compound	symmetry	system	functional	remark	atomic volume [Å³/atom]	experimental value
Cu-Co-Ni compound Cu3Co4Ni5	Pmm2	at 10 GPa	DFT (r2SCAN)	-	10	-
LaYO3	P-6m2	-1.6% biaxial strain in the (0001) plane	MACE-MPA-0+D3(BJ) (machine-learned potential)	-	20	-
LiBSe2	I-42d	-	hybrid DFT (HSE06)	-	18	-
Gd3HfO (gadolinium hafnium oxide)	P-4m2	-	DFT (r2SCAN)	-	23	-
GaAlN2 (gallium aluminum nitride)	P3m1	P3m1 order with 38% unlike pairs	DFT (PBEsol)	-	11	-
BiH3 (bismuth hydride)	Ama2	-	rev-vdW-DF2	doubtful	18	-
Sr2ZrBiO6 (strontium zirconium bismuth oxide)	P21/c	+1.5% uniaxial strain along [010]	DFT (r2SCAN)	-	15	-
BaSrZrTiO6	F-43m	+4.5% uniaxial strain along [001]	rigid-ion Morse (force field)	-	14	-
In3AlAs2Sb2	P-4m2	+3.6% uniaxial strain along [100]	BEEF-vdW	-	32	-
3R-ScCuO2	-	-	CHGNet 0.3.0 (machine-learned potential)	-	13	volume = 12.75 Å³/atom (diffraction)
SrCuInS3 (strontium copper indium sulfide)	Cmcm	-	DFT (r2SCAN)	-	21	-
perovskite CdTiO3	Pnma	-0.8% uniaxial strain along [001]	DFT (r2SCAN)	-	11	unstrained CdTiO3 (Pna21): volume = 11.03 Å³/atom (diffraction)
Mg2Zn3SSe4	R3m	-	MACE-MPA-0 (machine-learned potential)	-	24	-
Ni-Zn-In compound NiZn2In	P63/mmc	-	DFT (PBEsol)	-	15	-
Nb-V-Ru-Zn compound NbVRu4Zn2	P4/mmm	-1% uniaxial strain along [110]	PET-OMAD-S (machine-learned potential)	-	14	-
SrLa2Al2Ge4 (strontium lanthanum aluminum germanide)	P-1	P-1 order	DFT (r2SCAN)	-	24	-